First-principles data

compound & space group & system & observed & functional & remark & volume [Å³/atom] \\
\hline
Pt2Al0.75In2.25 & P-3m1 & random alloy & - & DFT (r2SCAN) & - & 19.2 \\
yttrium iron antimonide Y₆FeSb₂ & P6̄2m, hexagonal & - & volume = 26.85 Å³/atom (diffraction) & r²SCAN+rVV10 & - & 27.2 \\
Cu₃CoP₄O₁₆ & Pm, monoclinic & - & - & DFT (r2SCAN) & - & 12.2 \\
zirconium nitride Zr₅N₂ & C2/c, monoclinic & - & - & DFT (r2SCAN) & - & 17.3 \\
LaSc₀.₇₅Lu₀.₂₅O₃ & Pnma, orthorhombic & random-alloy phase & - & DFT (r2SCAN) & - & 13.7 \\
MoO₅P & P4/n, tetragonal & - & MoO5P (Cc): volume = 12.23 Å³/atom (300 K, diffraction) & r²SCAN+U+rVV10 & - & 11.3 \\
silver beryllium tin selenide Ag₂BeSnSe₄ & I4̄, tetragonal & - & - & r²SCAN+rVV10 & - & 24.1 \\
Y₀.₇₅Gd₀.₂₅NbO₄ & C2/c, monoclinic & random-alloy phase & - & DFT (r2SCAN) & - & 12.4 \\
Ca2Ni0.25Co0.75WO6 & P21/c & random alloy & - & r²SCAN+U & - & 11.6 \\
neptunium manganese silicide NpMn₂Si₂ & I4/mmm, tetragonal & - & - & DFT (r2SCAN) & - & 17.0 \\
BiAl₀.₇₅Fe₀.₂₅O₃ & R3c, rhombohedral & random-alloy phase & - & r²SCAN+U & - & 11.5 \\
titanium aluminum carbide Ti₃AlC₂ & P6₃/mmc, hexagonal & - & - & DFT (r2SCAN) & - & 12.7 \\
Rh₀.₇₅Zr₂.₂₅N₄ & Pnma, orthorhombic & random-alloy phase & - & DFT (r2SCAN) & - & 11.9 \\
HfS₁.₅Se₁.₅ & P2₁/m, monoclinic & random-alloy phase & - & r²SCAN+rVV10 & - & 22.2 \\
Nb₂CSe₂ & P3̄m1, trigonal & - & - & r²SCAN+rVV10 & - & 17.4 \\
rhombohedral Cr₂S₃ & - & - & - & DFT (r2SCAN) & - & 17.2 \\
Sr₁.₇₅Ba₀.₂₅SiO₄ & Pnma, orthorhombic & random-alloy phase & - & DFT (r2SCAN) & The cell didn't keep the structure that is given, since the atoms of one kind of site moved 0.35 Å together, so its values are those of a distorted form & 14.3 \\
calcium gadolinium oxide Ca₃Gd₄O₉ & R3, rhombohedral & - & - & DFT (r2SCAN) & - & 15.7 \\
Ta₂CSeS & P3m1, trigonal & - & - & r²SCAN+rVV10 & - & 16.6 \\
Nb₁.₅₂₄Mo₀.₄₇₆C & P3̄1m, trigonal & random-alloy phase & - & DFT (r2SCAN) & - & 13.6 \\
Ta₂O₄.₆₆₇Se₀.₃₃₃ & C2/c, monoclinic & random-alloy phase & - & DFT (r2SCAN) & The cell didn't keep the structure that is given, since its atoms moved up to 0.9 Å from their sites, so its values are those of a distorted form & 12.7 \\
Co₀.₇₆₂Ni₀.₂₃₈Si₂ & Fm3̄m, cubic & random-alloy phase & - & DFT (r2SCAN) & - & 12.6 \\
TlTeF₅ & Pnma, orthorhombic & - & volume = 17.93 Å³/atom (diffraction) & r²SCAN+rVV10 & - & 16.7 \\
Zr₀.₅₂₄Ti₁.₄₇₆Cu & I4/mmm, tetragonal & random-alloy phase & - & DFT (r2SCAN) & - & 16.3 \\